- t-elemental selenium, -3% [1-100] uniaxial strain: PBE+D3(BJ) volume per atom 24.1 Å³ per atom [experimental value: unstrained Se (P3121): volume 27.26 Å³/atom (diffraction)]
- cubic calcium titanium trioxide, at 8 GPa: PET-OMAD-S (machine-learned potential) volume per atom 10.9 Å³ per atom [experimental value: CaTiO3 (Pnma) at ambient pressure: volume 11.17 Å³/atom (298 K, diffraction)]
- Ba2TeSeO6 (Pm): GGA-PBEsol volume per atom 17.6 Å³ per atom
- monoclinic Ti2Zr2HfN5 (C2/m), (001) plane strained biaxially by -1%: SevenNet-0 (machine-learned potential) volume per atom 11.1 Å³ per atom
- trigonal Ge3Si5 (P3m1): GGA-PBEsol volume per atom 20.9 Å³ per atom
- tetragonal ZrHfS4 (I4_1/a): PET-OMAD-S (machine-learned potential) volume per atom 20.2 Å³ per atom
- trigonal GaAlP2 (P3m1): GGA-PBEsol volume per atom 20.3 Å³ per atom
- monoclinic zirconium(IV) silicate (C2): rigid-ion Morse (force field) volume per atom 24.4 Å³ per atom [experimental value: ZrSiO4 (I41/amd): volume 10.86 Å³/atom (diffraction)]
- trigonal NbHf2N3 (P-3m1), +3% [0001] uniaxial strain: GGA-PBEsol volume per atom 11.2 Å³ per atom
- monoclinic HfCrAgS4 (P2/m), +1.6% [100] uniaxial strain: GGA-PBEsol volume per atom 19.4 Å³ per atom
- rhombohedral Co4CaO8 (R-3m), +1% [0001] uniaxial strain: GGA-PBEsol volume per atom 11.3 Å³ per atom
- trigonal Zn3MgO4 (P3m1), (11-20) plane strained biaxially by +0.5%: MACE-MPA-0 (machine-learned potential) volume per atom 12.4 Å³ per atom